DFT results

Formula & Space group & experimental value & Method & Cell volume per atom [Å³ per atom] \\
\hline
potassium sodium hafnium telluride KNaHfTe$_3$ & C2/m & - & r2SCAN+rVV10 & 31.8 \\
Th2Ag & I4/mcm & volume = 28.06 Å³/atom (diffraction) & r²SCAN & 28.0 \\
C18H16FNO2S2 & P-1 & - & r2SCAN+rVV10 & 9.9 \\
C$_{26}$H$_{18}$N$_6$O$_{12}$ & P$\bar{1}$ & - & r2SCAN+rVV10 & 9.7 \\